Simulation summary

r2SCAN+rVV10 gives Cs4BiSbCl12 [#123] a volume of 31.0 Å³/atom. r2SCAN+U gives Cs2AgFeF6 [#225] a magnetic moment of 0.00 μB/atom. r2SCAN, at 300 K with vibrations gives LiBO2 [#33] a volume at 300 K with vibrations by r2SCAN of 7.30 Å³ per atom. In experiments on LiBO2 (P21/c), the volume is 9.26 Å³/atom (diffraction). r2SCAN+rVV10 gives K2TcBr6 [#128] a largest atomic moment of 2.20 μB, a magnetisation of 0.00 T and a lead of parallel spins over the best other order of -11 meV per magnetic atom. r2SCAN predicts that La3Sn5 [#63] has a density of 7.13 g/cm³, an energy above competing phases of 7 meV/atom, a cohesive energy of 4.31 eV/atom and a states at Fermi level of 0.70 per eV per atom. r2SCAN+D4 predicts that Li2Y2HgTeSe4 [#160] has a magnetic moment of 0.00 μB/atom. HSE06 gives Sr2Sb2O2S3 [#15] a calculated band gap of 2.61 eV. Experimentally, Sr2Sb2O2S3 (P21/c) has a band gap of 2.44 eV (powder, diffuse reflectance). r2SCAN+rVV10 predicts that SrHf2O4F2 [#15] has a calculated band gap of 4.78 eV. PBE linear response, mean field gives Sr4CrOsTc2O12 [#83] (transition: Curie) a mean-field Curie temperature by linear response of 941 K. r2SCAN predicts that hexagonal YbCu5 [P6/mmm] has a bulk modulus of 113 GPa. r2SCAN predicts that ordered Mg0.8Cd0.2Ag [#123] has a formation energy of -0.19 eV/atom. r2SCAN+D4 predicts that NH4SF3 [C2/m] has a calculated least direct gap of 3.10 eV. r2SCAN+rVV10 predicts that In2TeS [Pmmn] has a calculated band gap of 1.04 eV. HSE06 gives Ti2GeO6 [#5] a calculated least direct gap of 5.90 eV, a density of 2.23 g/cm³ and an energy above competing phases of 76 meV/atom. r2SCAN+rVV10 gives K2NiF4-type Ca2GeO4 [#139] a density of 4.46 g/cm³, an energy above competing phases of 72 meV/atom and a cohesive energy of 5.62 eV/atom. Measurements on it find a density of 4.42 g/cm³ (K2NiF4 type, 298 K, X-ray density, X-ray powder diffraction). PBEsol, harmonic gives quadruple perovskite CaCu3Fe4O12 [Im-3] (element: Cu) a lowest optical phonon at Γ (negative if imaginary) by PBEsol of 159 cm⁻¹, a highest phonon at Γ without the LO shift by PBEsol of 631 cm⁻¹, a lowest phonon among the waves that double the cell (negative if imaginary) by PBEsol of 129 cm⁻¹, a most imaginary phonon (negative, or 0 if there is none) by PBEsol of 0 cm⁻¹, a top of the phonon spectrum by PBEsol of 656 cm⁻¹ and a mean phonon frequency by PBEsol of 376 cm⁻¹.